Simulation summary

optB88-vdW run on Y2MoO2 (I4/mmm) (remark: not the ground state) finished: calculated band gap = 0.00 eV
r2SCAN meta-GGA run on LiTaOsSi (F-43m) finished: volume = 13.8 Å³ per atom
LDA+SOC run on MgAgCu2 (I-4m2) finished: density of states within about 0.2 eV of the Fermi level = 0.299 states/eV per atom, mean Fermi velocity = 11.40 10⁵ m/s
HSE06 hybrid DFT run on SrCaMgPAs (Cmc21), at 0.5 GPa finished: lowest optical phonon at the zone centre (negative if imaginary) = 82.91 cm⁻¹
r2SCAN+D3(BJ) run on Rb2CdF2I2 (I4/mmm) finished: energy of formation = -2.15 eV per atom
DD-RSH-CAM run on ordered In0.5Sc0.5N (I-42d) finished: calculated smallest direct gap = 3.563 eV
MVS run on NiMn (Pmmn) finished: density of states within about 0.4 eV of the Fermi level = 1.435 states/eV per atom
DFT-LDA run on LaLuNb2O8 (I-4), keeping the LaScNb2O8 lattice finished: calculated band gap = 3.92 eV
DFT (PBEsol) run on YVO4 (I41/amd) finished: volume = 13.1 Å³ per atom [measured: volume = 13.28 Å³/atom (diffraction)]
DFT (PBEsol) run on NbV5 (Cmmm) finished: longitudinal speed of sound in a polycrystal = 5.803 km/s, transverse speed of sound in a polycrystal = 2.201 km/s, elastic Debye temperature = 310.3 K
DFT-LDA run on HfInN2 (P4/mmm) finished: volume = 11.9 Å³ per atom
r2SCAN0 run on Ag2ZnSnSe3S (Cm) finished: calculated band gap = 1.76 eV
mBEEF run on MgZr2O5 (Cmcm) finished: energy of formation = -3.56 eV per atom
HSE06 hybrid DFT run on RbCdTlCl6 (P312), on the lattice of CsCdTlCl6 (remark: without LO-TO splitting) finished: top optical phonon = 246 cm⁻¹
DFT (PBEsol) run on AgAl7 (Cmmm) finished: bulk modulus = 87 GPa
HSE06 hybrid DFT run on WPt2Ni (I-4m2) finished: volume = 14.0 Å³ per atom
SevenNet-l3i5 (machine-learned potential) run on SrMgAgAl2 (Imm2) finished: volume = 23.5 Å³ per atom
DFT (PBEsol) run on BaSr2Sc3Sn3H3 (R32) finished: volume = 23.2 Å³ per atom
r2SCAN+D3(BJ) run on H3BOF4 (P-1), pressurized to 4.5 GPa (remark: doubtful: two programs disagree under rVV10) finished: lattice constant b = 5.798 Å, longest distance from F to its first shell of neighbours = 1.586 Å, change in volume = -13.61 % [measured: H3BOF4 (P-1): a = 4.758, b = 6.047, c = 6.352 Å (on the paper's own axes)]
DFT (PBEsol) run on Fe4Al3GaGe4 (I4mm) finished: bulk modulus = 143 GPa
SevenNet-0 (machine-learned potential) run on NaLaBi2O6 (R3) (remark: without LO-TO splitting) finished: top optical phonon = 419 cm⁻¹
r2SCAN meta-GGA run on Sr4GeSI2 (P2/m) (remark: doubtful) finished: hole mass (harmonic mean over directions) = 0.416 m_e
r2SCAN+D3(BJ) run on NaZnCl3 (Cmc21) finished: static permittivity = 4.9
DFT (PBEsol) run on ordered Cs0.5Rb1.5S (P-4m2) finished: bulk modulus = 17 GPa